GeSi2 (C2/m), (001) face, H-capped slab of thickness 19.2 Å by HSE06@PBE => ionization potential 4.81 eV
PbTiCl6 (R3), two-dimensional crystal, 1L by LDA (remark: doubtful) => ionization potential 7.72 eV
barium disulfide (C2/c), (010) face, 4.8 Å slab by HSE06@PBE => ionization potential 5.88 eV
chalcostibite copper antimony disulfide, (010) face, 3.8 Å slab by PBE+D3 => ionization potential 4.94 eV [experimental value: CuSbS2 (Pnma): ionisation energy 4.98 eV (surface cleaned in vacuo, no thermal treatment, Sb- and S-rich surface, XPS)]
MgCd2C3N6 (C2/m), (010) face, 5.2 Å slab by r²SCAN => ionization potential 5.14 eV
indium phosphide, (110) face, 10.4 Å slab by HSE06@PBE => ionization potential 5.57 eV [experimental value: ionisation energy 5.69 eV ((110) face, photoelectric threshold)]
InGa4As5 (Imm2), (100) face, 4.1 Å slab by LDA => ionization potential 5.24 eV
4H-SiC (P63mc), (10-10) surface, 10.7 Å film, hydrogen-capped by SCAN => ionization potential 5.20 eV
sodium thioarsenate (P-421c), (001) face, 7.2 Å slab by PBE => ionization potential 6.23 eV
tungsten trisulfide (P4/ncc), two-dimensional crystal, 3L by PBE => ionization potential 5.84 eV
AlInO3 (R3c), (11-20) face, 7.8 Å slab by LDA => ionization potential 6.91 eV
InNbO4 (P2/c), (001) surface, 5.1 Å film by LDA => ionization potential 7.04 eV
wurtzite magnesium selenide (P63mc), (11-20) face, 6.3 Å slab by HSE06@PBE => ionization potential 6.77 eV
CdZnTe2 (I-42d), (110) surface, 11.1 Å film by MS2 => ionization potential 5.32 eV
GeSi2N4 (P21/m), (010) face, 4.4 Å slab by WC => ionization potential 5.83 eV
cubic KBH4 (F-43m), (110) surface, 9.5 Å film by r²SCAN => ionization potential 6.81 eV